Simulation summary

Cd2MnNiO4 in P3m1, no. 156 ((2+2) SL) was studied in LDA (remark: not the ground state), where its density equals 6.327 g/cm³, its average nearest-neighbor distance ⟨dNN⟩ equals 1.980 angstrom, its unit-cell edge length a equals 3.324 angstrom, its c-axis length equals 22.08 angstrom, its average distance from Ni to its 4 nearest neighbors equals 1.941 angstrom and its average distance from Mn to its 4 nearest neighbors equals 1.967 angstrom.
Within MACE-MPA-0+D3(BJ) (machine-learned potential), ZrTiCl8 in P2, no. 3 ((1+1) SL) is found to have a formation energy of -1.88 eV/atom.
A 2D sheet of tin disulfide (bilayer, 180° twist, S on top of Sn) was studied in LDA, where its electron affinity (EA) equals 5.52 eV.
Within GGA-PBEsol, PdNiSiGe in P21 (2 + 2 superlattice) is found to have an electronic density of states near the Fermi level (within about 0.4 eV) of 0.312 states/eV per atom.
HfTiZr2N4 in P2/m, no. 10 ((2+2) SL) was studied in PET-OMat-S (machine-learned potential), where its incompressibility equals 241 GPa.
Within GGA-PBEsol, cubic aluminum nitride in F-43m, no. 216 is found to have a me* of 0.37 m_e.
Within PET-MAD-S 1.6 (machine-learned potential), Zr2Ti2NbWN6 in P3m1 (2 + 2 superlattice) is found to have a formation energy of -1.46 eV/atom.
Within PBE+D3(BJ), a 2D sheet of copper(I) iodide (two monolayers in the same orientation, iodine above iodine) is found to have a calculated band gap Eg of 1.87 eV.
A 2D sheet of BiSbSe2Te (two monolayers in the same orientation, selenium above selenium) was studied in rVV10, where its interlayer binding energy of the bilayer equals 0.238 J/m².
Hf4CN3 in C2/m was studied in PET-OMAD-S (machine-learned potential), where its incompressibility equals 257 GPa.
CdMgZn2Se2S2 in P3m1 (4 + 4 superlattice) was studied in GGA-PBEsol, where its harmonic mean of the directional hole effective masses equals 0.394 m_e.
Bi2AlRuO6 in R3, no. 146 ((1+1) SL) was studied in r²SCAN, where its formation energy equals -1.68 eV/atom.
Within GGA-PBEsol, TaNbCS in Imm2, no. 44 is found to have a formation energy of -0.75 eV/atom.
Within LAK, Pd2PbGe in Pmn21, no. 31 is found to have an electronic density of states near the Fermi level (within about 0.4 eV) of 0.317 states/eV per atom.
In experiments on SnSe (Pnma), the density is 6.179 g/cm³ (273 K) and a = 11.48 Å (orthorhombic Pnma, Pnma setting, powder X-ray diffraction, on the paper's own axes). alpha-tin selenide was studied in rev-vdW-DF2, where its density equals 6.001 g/cm³, its average nearest-neighbor distance ⟨dNN⟩ equals 2.777 angstrom, its unit-cell edge length a equals 11.71 angstrom, its b-axis length equals 4.208 angstrom, its c-axis length equals 4.439 angstrom and its average distance from Se to its 3 nearest neighbors equals 2.814 angstrom.
Within HSE, a 2D sheet of platinum diselenide (2L, parallel, top-layer Se over bottom-layer Pt) is found to have an electron affinity (EA) of 4.42 eV.